DFT results

Calculations on Li2YBiS4 [C2/m] with revPBE (remark: without LO-TO splitting) yield a highest zone-center phonon of 283 cm⁻¹.
With revPBE+D3, we obtain for Cd3SSeTe [P3m1] (remark: without LO-TO splitting) a highest zone-center phonon of 284 cm⁻¹.
With MACE-MPA-0 (machine-learned potential), we obtain for Ca2RuPbO6 [P4/mmm] (remark: without LO-TO splitting) a highest zone-center phonon of 767 cm⁻¹.
With PET-OMat-S (machine-learned potential), we obtain for HfSi5N8 [Pm] (remark: without LO-TO splitting) a highest zone-center phonon of 1079 cm⁻¹.
Calculations on Li7VO6 [R3] with PET-OMat-S (machine-learned potential) (remark: without LO-TO splitting) yield a highest zone-center phonon of 684 cm⁻¹.
Calculations on RhCo3 [Cmmm] with PBE (remark: without LO-TO splitting) yield a highest zone-center phonon of 243 cm⁻¹.
With SevenNet-l3i5 (machine-learned potential), we obtain for PbSO4 [Pmn21] (remark: without LO-TO splitting) a highest zone-center phonon of 1046 cm⁻¹. In experiments on PbSO4 (Pnma), the highest zone-centre phonon is 1157 cm⁻¹ (Raman).
Calculations on a sheet of VS2 (+3% uniaxial strain in its plane, at right angles to a shortest lattice vector) with revPBE (remark: without LO-TO splitting) yield a highest zone-center phonon of 405 cm⁻¹.
Calculations on perovskite MgGeO3 (-0.5% (001) biaxial strain) with PBEsol (remark: without LO-TO splitting) yield a highest zone-center phonon of 743 cm⁻¹. Experimentally, unstrained MgGeO3 (R-3) has a highest zone-centre phonon of 719 cm⁻¹ (powder, 293 K, Raman spectroscopy).
With PBEsol, we obtain for Na2MoO4 [Fd-3m] (-0.5% uniaxial strain along [001]) (remark: without LO-TO splitting) a highest zone-center phonon of 896 cm⁻¹. Experimentally, unstrained Na2MoO4 (cubic spinel, Fd-3m) has a highest zone-centre phonon of 888 cm⁻¹ (powder, 300 K, Raman spectroscopy).
With r²SCAN, we obtain for Sr3V2O8 [R-3m] (+2.4% strain applied along the [0001] axis) (remark: without LO-TO splitting) a highest zone-center phonon of 882 cm⁻¹.
Calculations on GeSiN2O [P21] with PBE (remark: without LO-TO splitting) yield a highest zone-center phonon of 966 cm⁻¹.
Calculations on AlN [F-43m] (-1.6% biaxial strain in the (001) plane) with PBEsol (remark: without LO-TO splitting) yield a highest zone-center phonon of 677 cm⁻¹. As measured, AlN (F-43m) has a highest zone-centre phonon of 646 cm⁻¹ (film, infrared spectroscopic ellipsometry).
With LDA, we obtain for pyrite-type MgF2 (remark: without LO-TO splitting) a highest zone-center phonon of 483 cm⁻¹. Experiment gives MgF2 (rutile, P42/mnm) a highest zone-centre phonon of 511.2 cm⁻¹ (single crystal, 300 K, Raman spectroscopy).
Calculations on MgZn3O4 [Cm] with rigid-ion Morse (force field) (remark: without LO-TO splitting) yield a highest zone-center phonon of 651 cm⁻¹.
Calculations on Si5C3Ge2 [P3m1] with PET-MAD-S 1.6 (machine-learned potential) (remark: without LO-TO splitting) yield a highest zone-center phonon of 849 cm⁻¹.